Computed values

| Compound | Symmetry | Case | Theory | Remark | Result | lab value |
|---|---|---|---|---|---|---|
| O3 Rb2 Te1 | C2/m | - | PBE0 | - | theoretical smallest direct gap 5.72 eV; theoretical density 3.99 g cm⁻³; formation energy with respect to competing phases 10 meV atom⁻¹ | - |
| monoclinic Sr2CaWO6 | - | - | HSE | - | theoretical smallest direct gap 4.75 eV; theoretical Eg (with SOC) 4.66 eV; theoretical density 5.94 g cm⁻³; formation energy with respect to competing phases -36 meV atom⁻¹ | optical gap 3.6 eV (at room temperature, from the onset of optical absorption), band gap 3.51 eV (double perovskite, powder, optical gap quoted from earlier work) |
| Cl12 Sc7 | R3 | - | r²SCAN | - | ΔEf -2.10 eV atom⁻¹ | - |
| Pt2 Sn1 Y1 | P6_3/mmc | - | r²SCAN | - | theoretical density 12.30 g cm⁻³; formation energy with respect to competing phases -32 meV atom⁻¹; cohesive energy 5.75 eV atom⁻¹; D(EF) 0.44 per eV per atom | - |
| Co3CuN | Pm-3m | - | revTPSS | - | magnetic moment 0.89 μB per atom | - |
| C1 Cd2 Th3 | Cmmm | - | r²SCAN | - | ΔEf -0.29 eV atom⁻¹ | - |
| Cu2 Ge1 Mg1 Se4 | I-42m | - | r²SCAN+rVV10 | - | ΔEf -0.57 eV atom⁻¹ | - |
| Gd3 Mg1 O1 | Pm-3m | - | r²SCAN | - | bulk elastic modulus 68 GPa | - |
| B4 Ta1 Y1 | P6/mmm | without spin polarization | r²SCAN | - | volume per atom 10.3 Å³ per atom | - |
| Ca3 N1 | P6_3/mcm | - | r²SCAN+rVV10 | - | polarization contrast in reflectance at 1064 nm 15 points | - |
| O8 Ti3 Zn2 | P6_3mc | (10-10) face | r²SCAN+U | - | surface energy γ 1.18 J m-2 | - |
| Ga2SiTe | I-42d | temperature: 600, bands: hse06, doping: 19 | r²SCAN's bands fitted to HSE06's (with spin-orbit coupling) | - | HSE06+SOC band gap of the bands used (negative for band overlap) 1.31 eV | - |
| NiMnF6 | R-3 | start: r²SCAN | spin-polarised G0W0 from r²SCAN | - | energy of the lowest unoccupied d state above the CBM (G0W0 from r2SCAN) 0.00 eV | - |
| Hf1 Sc1 Si2 | Amm2 | - | r²SCAN | - | width of the hyperbolic energy window 0.00 eV; chroma C* 4; CIELAB L* 73; CIELAB a* 2; color coordinate b* -3; minimum principal-axis plasma energy ħω_p,min 2.78 eV | - |
| Hg2BeTe3 | Cc | - | r²SCAN | - | theoretical density 7.21 g cm⁻³; formation energy with respect to competing phases 23 meV atom⁻¹; cohesive energy 2.19 eV atom⁻¹ | - |
| double perovskite Sr2NiMoO6 | I4/m | (100) face | r²SCAN+U | - | surface energy γ 1.10 J m-2 | - |
| Al2 Cu2 S1 Te3 | C2 | - | DD-r²SCANH with spin-orbit coupling | - | theoretical electronic band gap 2.09 eV | - |
| Bi1 Y1 Zr2 | Cmcm | - | r²SCAN | the magnetic order is undecided | magnetic moment 0.07 μB per atom | - |
| Ca1 Co4 Y1 | F-43m | (110) face | r²SCAN | - | surface energy γ 1.25 J m-2 | - |
| Sr(OH)Cl | P63mc | - | HSE06+D3 | - | highest Γ-point phonon frequency without LO–TO splitting (HSE06) 3830 cm^-1; fraction of the total IR intensity in the strongest line (HSE06) 38 %; maximum IR mode intensity calculated with HSE06 430 km/mol per formula unit; volume-normalized sum of all IR mode intensities calculated with HSE06 15.76 km/mol per Å³; frequency ω of the mode with the highest IR intensity at the HSE06 level 619 cm^-1 | - |
| Er7 Fe1 I12 | R-3 | - | Meep, on r²SCAN with the gap of HSE06 | - | wire-grid extinction ratio (ER) at λ = 248 nm 18.1 dB; transmission of the wire grid at 248 nm 54 % | - |
| ErNiSn | Pnma | (201) surface, no spin | r²SCAN | - | surface energy γ 1.35 J m-2 | - |
| Ru1 Ta8 | I4/mmm | - | Eliashberg theory (on r²SCAN's linear response, with PBEsol's spin-orbit correction) | - | superconducting coherence length in the clean limit 106.2 nm; product λ⟨ω²⟩ of EPC constant and mean square phonon frequency in r2SCAN, with any SOC correction 161 meV²; ω_log (r2SCAN, with any SOC correction) 13.4 meV | - |
| C2 K2 Pd1 | P-3m1 | - | r²SCAN | - | aa component of the lattice thermal conductivity tensor at room temperature (BTE with r2SCAN force constants) 2.10 W m-1 K-1; κph(300 K) parallel to b from the Peierls–Boltzmann equation at the r²SCAN level 2.10 W m-1 K-1; c-axis phonon thermal conductivity κph at room temperature (Boltzmann transport equation, r²SCAN meta-GGA) 15.52 W m-1 K-1; phonon MFP at 50% of cumulative κL at room temperature from the Boltzmann transport equation with r2SCAN 23.5 nm; isotopically pure average lattice thermal conductivity at room temperature (r2SCAN, BTE) 6.69 W m-1 K-1; four-phonon contribution to the total scattering rate of heat-carrying phonons at room temperature (BTE, r2SCAN) 21.0 % | - |